We ran vdW-DF-cx on Ca(OH)2 (space group P-3m1) and found that its ΔH$_f$ is -1.94 eV atom⁻¹. As measured, it has a formation enthalpy of -986.1 kJ/mol (298.15 K, assessed experimental reference value).